Compound, Space group, Case, Functional, Remark, Result, experiment
zinc copper tin oxide ZnCu2SnO5, P3m1, -, DFT-LDA, -, "near-Fermi-level density of states (DOS, window half-width ≈ 0.2 eV) 0.657 states/eV per atom; degree of spin polarisation around E_F -6.52 %; largest local spin magnetic moment μ_spin 0.067 μ_B", -
L12 Ni3Fe, Pm-3m, -, TPSS, -, "near-Fermi-level density of states (DOS, window half-width ≈ 0.2 eV) 0.724 states/eV per atom; mean Fermi velocity ⟨v_F⟩ 3.063 10⁵ m/s; degree of spin polarisation around E_F -58.77 %; largest local spin magnetic moment μ_spin 2.892 μ_B", "ordered moment = 2.97 μB (for Fe, neutron diffraction)"
CSiSnTa, P3m1, cell parameters taken from GeSiCSn, GGA-PBE, -, "near-Fermi-level density of states (DOS, window half-width ≈ 0.2 eV) 0.636 states/eV per atom", -
HfTiB2, P21/m, +1% biaxial strain in the (001) plane, GGA-PBEsol, -, "near-Fermi-level density of states (DOS, window half-width ≈ 0.2 eV) 0.523 states/eV per atom", -
Be3Bi2PTl, P-6m2, -, GGA-PBE, -, "near-Fermi-level density of states (DOS, window half-width ≈ 0.2 eV) 0.361 states/eV per atom", -
intermetallic Fe3Co2Ni, P4/mmm, -, r²SCAN, -, "near-Fermi-level density of states (DOS, window half-width ≈ 0.2 eV) 0.796 states/eV per atom; degree of spin polarisation around E_F -65.85 %; largest local spin magnetic moment μ_spin 3.028 μ_B", -
L10 AlMn, -, -, LDA (VWN), -, "near-Fermi-level density of states (DOS, window half-width ≈ 0.2 eV) 0.571 states/eV per atom; mean Fermi velocity ⟨v_F⟩ 4.492 10⁵ m/s; degree of spin polarisation around E_F -39.77 %; largest local spin magnetic moment μ_spin 2.236 μ_B", "AlMn (τ, P4/mmm): ordered moment = 1.94 μB (for Mn)"
beta-Ni3Sb, Fm-3m, -, revPBE, -, "near-Fermi-level density of states (DOS, window half-width ≈ 0.2 eV) 0.704 states/eV per atom; mean Fermi velocity ⟨v_F⟩ 4.933 10⁵ m/s", -
iridium palladium nickel silicide IrPdNi2Si4, Pm, (010)-plane biaxial strain: +2%, GGA-PBEsol, -, "near-Fermi-level density of states (DOS, window half-width ≈ 0.2 eV) 0.292 states/eV per atom; strain energy E_s 4.679 meV/atom; average in-plane stress (σ_xx + σ_yy)/2 (tensile > 0) 2.829 GPa", -
Fe4Co3Ni, P4/mmm, -, GGA-PBEsol, -, "near-Fermi-level density of states (DOS, window half-width ≈ 0.2 eV) 0.973 states/eV per atom; degree of spin polarisation around E_F -68.08 %; largest local spin magnetic moment μ_spin 2.807 μ_B", -
CsCl-type CaHg, Pm-3m, -, GGA-PBEsol, doubtful, "near-Fermi-level density of states (DOS, window half-width ≈ 0.2 eV) 0.626 states/eV per atom; mean Fermi velocity ⟨v_F⟩ 7.109 10⁵ m/s", -
intermetallic RuNi, P4/mmm, "[001], [100] shear strain component = +3%", WC, -, "near-Fermi-level density of states (DOS, window half-width ≈ 0.2 eV) 1.378 states/eV per atom; mean Fermi velocity ⟨v_F⟩ 3.690 10⁵ m/s; strain energy E_s 6.441 meV/atom; shear stress component 5.731 GPa", -
vanadium tin selenide VSn2Se6, P-3m1, -, PBE+D3(BJ), -, "near-Fermi-level density of states (DOS, window half-width ≈ 0.2 eV) 0.365 states/eV per atom; degree of spin polarisation around E_F 69.03 %; largest local spin magnetic moment μ_spin 1.450 μ_B", -
indium gallium aluminum selenide In2GaAlSe6, R3, "+3% uniaxial deformation along [0001], cell otherwise fixed", GGA-PBEsol, doubtful, "near-Fermi-level density of states (DOS, window half-width ≈ 0.2 eV) 0.025 states/eV per atom", -
C2Ge2HfSi3, P3m1, -, GFN1-xTB (tight binding), -, "near-Fermi-level density of states (DOS, window half-width ≈ 0.2 eV) 0.359 states/eV per atom", -
intermetallic HfCd2, Fd-3m, -, GGA-PBEsol, -, "near-Fermi-level density of states (DOS, window half-width ≈ 0.2 eV) 1.242 states/eV per atom; G_H 50.00 GPa; aggregate Young's modulus Y (VRH) 129.7 GPa; c11 170.2 GPa; c12 74.37 GPa; c44 51.45 GPa", -
potassium nickel selenide KNi2Se2, I4/mmm, -, WC, -, "near-Fermi-level density of states (DOS, window half-width ≈ 0.2 eV) 1.069 states/eV per atom", -
platinum nickel silicide Pt3NiSi4, Pm, -, GGA-PBEsol, -, "near-Fermi-level density of states (DOS, window half-width ≈ 0.2 eV) 0.269 states/eV per atom", -
CLi6S, P-6m2, (0001)-plane biaxial strain: +1.5%, r²SCAN, -, "near-Fermi-level density of states (DOS, window half-width ≈ 0.2 eV) 0.086 states/eV per atom", -
1H-AlCaSi, -, "+1.5% equibiaxial strain in (0001), other strain components zero", GGA-PBE, -, "near-Fermi-level density of states (DOS, window half-width ≈ 0.2 eV) 0.351 states/eV per atom; mean Fermi velocity ⟨v_F⟩ 6.546 10⁵ m/s; strain energy E_s 6.108 meV/atom; average in-plane stress (σ_xx + σ_yy)/2 (tensile > 0) 2.865 GPa", -
intermetallic V3PdCu3In, P4mm, -, GGA-PBE, -, "near-Fermi-level density of states (DOS, window half-width ≈ 0.2 eV) 0.789 states/eV per atom", -
titanium rhenium silicide TiReSi, P-62m, +2% [0001] uniaxial strain, r²SCAN, -, "near-Fermi-level density of states (DOS, window half-width ≈ 0.2 eV) 0.233 states/eV per atom; strain energy E_s 4.902 meV/atom; uniaxial stress σ (positive in tension) 5.406 GPa", -
HfTa3Si4, Pm, -, MS2, -, "near-Fermi-level density of states (DOS, window half-width ≈ 0.2 eV) 0.492 states/eV per atom", -
AgMgAuSn, F-43m, at 4.5 GPa, GGA-PBE, -, "near-Fermi-level density of states (DOS, window half-width ≈ 0.2 eV) 0.291 states/eV per atom; mean Fermi velocity ⟨v_F⟩ 8.780 10⁵ m/s", -
B2 RhAl, Pm-3m, -, GGA-PBE, doubtful, "near-Fermi-level density of states (DOS, window half-width ≈ 0.2 eV) 0.276 states/eV per atom; mean Fermi velocity ⟨v_F⟩ 4.897 10⁵ m/s", -
fcc Co, -, -, GGA-PBE, -, "near-Fermi-level density of states (DOS, window half-width ≈ 0.2 eV) 1.188 states/eV per atom; mean Fermi velocity ⟨v_F⟩ 3.698 10⁵ m/s; degree of spin polarisation around E_F -74.43 %; G_H 101.7 GPa; aggregate Young's modulus Y (VRH) 262.8 GPa; c11 292.8 GPa", "Young's modulus = 199.7 GPa (β (fcc), 298 K), C11 = 225 GPa (298 K); Co (P63/mmc): shear modulus = 76.5 GPa"
intermetallic PtHg2GaPb2, R-3m, -, GGA-PBE, -, "near-Fermi-level density of states (DOS, window half-width ≈ 0.2 eV) 0.380 states/eV per atom", -
intermetallic RuNi2Cu, R3m, cell parameters taken from CoNi2Cu, GGA-PBEsol, -, "near-Fermi-level density of states (DOS, window half-width ≈ 0.2 eV) 1.240 states/eV per atom; mean Fermi velocity ⟨v_F⟩ 2.610 10⁵ m/s; degree of spin polarisation around E_F -6.64 %; largest local spin magnetic moment μ_spin 0.137 μ_B; isotropically averaged Drude plasma energy 5.764 eV; intraband plasma frequency ω_p (E ∥ ab) 6.590 eV", -
hafnium cobalt palladium silicide HfCo2PdSi4, Pm, "-2.25% equibiaxial strain in (010), other strain components zero", PW91, -, "near-Fermi-level density of states (DOS, window half-width ≈ 0.2 eV) 0.445 states/eV per atom", -
SeTeZr, R3m, -, WC, doubtful, "near-Fermi-level density of states (DOS, window half-width ≈ 0.2 eV) 0.317 states/eV per atom", -
platinum nickel germanide PtNiGe2, Pmc2_1, "+2.4% equibiaxial strain in (001), other strain components zero", GGA-PBE, -, "near-Fermi-level density of states (DOS, window half-width ≈ 0.2 eV) 0.358 states/eV per atom; strain energy E_s 13.98 meV/atom; average in-plane stress (σ_xx + σ_yy)/2 (tensile > 0) 5.883 GPa", -
tantalum niobium carbide TaNbC2, P-6m2, "[11-20], [1-100] shear strain component = +1.5%", GGA-PBEsol, -, "near-Fermi-level density of states (DOS, window half-width ≈ 0.2 eV) 0.809 states/eV per atom; mean Fermi velocity ⟨v_F⟩ 3.408 10⁵ m/s; strain energy E_s 1.253 meV/atom; shear stress component 2.413 GPa", -